First-principles data

Compound, Symmetry, Functional, Remark, Enthalpy of formation [eV/atom], experiment
Sb2B3N5, R3m, PET-OMAD-S (machine-learned potential), -, -0.02, -
TaSbO5, #107, DFT-r2SCAN, doubtful: it includes the strain energy of another functional's geometry, -2.09, -
A15 SnNb3, #223, DFT-PBE, doubtful: it includes the strain energy of another functional's geometry, -0.14, "NbSn0.3333 (alloy, Pm-3n): formation enthalpy -21.59 kJ/mol (298 K, Knudsen effusion mass spectrometry at high temperature)"
MoVZrSi6, #3, DFT-PBE, -, -0.44, -
SnZnS2, #160, DFT-r2SCAN, doubtful: it includes the strain energy of another functional's geometry, -0.56, -
Sn2Co2CuAg3, #38, DFT-PBE, doubtful: it includes the strain energy of another functional's geometry, 0.21, -
Ga2In2Se3Te, #160, PBE+D3(BJ), -, -0.41, -
NbTi2N3, #164, DFT-PBE, -, -1.50, -
MnPtCuNi5, Pmmm, SevenNet-0 (machine-learned potential), -, -0.02, -
SnTiBa2O6, #123, DFT-PBEsol, -, -2.73, -
SnAgLi2, #225, DFT-PBE, -, -0.31, -
GeTi2O6, #21, DFT-r2SCAN, -, -2.70, -
NbHfPb2O6, #25, DFT-PBEsol, -, -2.28, -
GeSiO4, #20, DFT-PBE, -, -2.17, -
KGeI3, #160, PET-OMat-S (machine-learned potential), -, -0.88, -
Co3PtGe2Si2, #38, MACE-MPA-0 (machine-learned potential), -, -0.27, -
Ga3PSb2, #20, DFT-PBEsol, doubtful: it includes the strain energy of another functional's geometry, -0.18, -
NbLaO4, #115, optB86b-vdW, doubtful: it includes the strain energy of another functional's geometry, -2.99, -
Ga2In2P3As, #6, DFT-PBE, -, -0.29, -
Cs3As5O9, P31m, DFT (LDA), doubtful: it includes the strain energy of another functional's geometry, -1.51, -
NbAs, P-6m2, DFT-PBE, -, -0.67, -
RhTh, #63, LAK, -, -1.03, "formation enthalpy -232.6 kJ/mol (orthorhombic, 298 K)"
27R-SiC, -, PBE+D3, -, -0.26, "SiC (β, cubic, F-43m): formation enthalpy -65 kJ/mol (298 K)"
Sr3Hf2SnO9, P4/mmm, DFT-PBE, -, -2.98, -